First-principles data

U2CeCs3Te6 [No. 12] was studied in HSE06, where its calculated bandgap equals 0.84 eV.

Pu3Cl3F5 [No. 189] was studied in HSE06, where its calculated bandgap equals 0.00 eV.

Within HSE06, Ba2BiCu4O8 [Cmmm] is found to have a calculated bandgap of 0.00 eV.

ZnTlBr3 [No. 1] was studied in HSE06, where its calculated bandgap equals 4.47 eV.

AlLa2Si2 [No. 55] was studied in r2SCAN, where its calculated bandgap equals 0.00 eV.

Within HSE06, MoCuTeO6 [No. 18] is found to have a calculated bandgap of 3.51 eV.

Within HSE06, Bi2ZnNiO6 [P21/c] is found to have a calculated bandgap of 0.66 eV.

Within HSE06, NbBa3As3O [No. 62] is found to have a calculated bandgap of 1.60 eV.

C8H8Br2 [P21/c] was studied in HSE06, where its calculated bandgap equals 4.57 eV.

Cs4Au3As [Pmm2] was studied in HSE06, where its calculated bandgap equals 0.22 eV.

CdCl2 [No. 166] was studied in HSE06, where its calculated bandgap equals 4.92 eV. Measurements on it find a band gap of 6.4 eV (single crystal, near-normal-incidence reflectance).

Zr2ON2 [No. 1] was studied in HSE06, where its calculated bandgap equals 2.81 eV.

Within r2SCAN, AgNi4La2Sb3 [No. 115] is found to have a calculated bandgap of 0.00 eV.

NbTa3Se2 [No. 99] was studied in HSE06, where its calculated bandgap equals 0.00 eV.

Within HSE06, Na3UF7 [Cm] is found to have a calculated bandgap of 3.57 eV.

Within r2SCAN, Pu3RbCs4O12 [No. 139] is found to have a calculated bandgap of 0.41 eV.

Within HSE06, Hf3GeO8 [No. 215] is found to have a calculated bandgap of 6.10 eV.

UCa2Na3Se6 [No. 12] was studied in HSE06, where its calculated bandgap equals 2.35 eV.

Within HSE06, ZrSc3N3 [No. 217] is found to have a calculated bandgap of 0.00 eV.

Within HSE06, WRbCs2F6 [No. 225] is found to have a calculated bandgap of 2.76 eV.

Within HSE06, orthorhombic K2Cd2S3O12 is found to have a calculated bandgap of 5.90 eV.

NiSn(SO4)2 [C2/m] was studied in HSE06, where its calculated bandgap equals 5.00 eV.

MnNi4Li5O10 [No. 2] was studied in r2SCAN+U, where its calculated bandgap equals 0.26 eV.

Within HSE06, VAlSr2O5 [No. 46] is found to have a calculated bandgap of 2.46 eV.

Within HSE06, CsSiTe3 [Cc] is found to have a calculated bandgap of 1.80 eV.

Within HSE06, SnScCsF6 [No. 143] is found to have a calculated bandgap of 5.97 eV.

PuNaK2Br6 [No. 14] was studied in HSE06, where its calculated bandgap equals 3.51 eV.

Within HSE06, USb2O6 [No. 12] is found to have a calculated bandgap of 2.60 eV.

Mo2Te3Se [P3m1] was studied in HSE06, where its calculated bandgap equals 0.99 eV.

Within r2SCAN, Ca3Ir2Ga4 [C2/m] is found to have a calculated bandgap of 0.00 eV.

tetragonal YSF was studied in GW (G₀W₀@r2SCAN), where its calculated bandgap equals 2.95 eV.

PbCsAsBr6 [No. 149] was studied in HSE06, where its calculated bandgap equals 3.60 eV.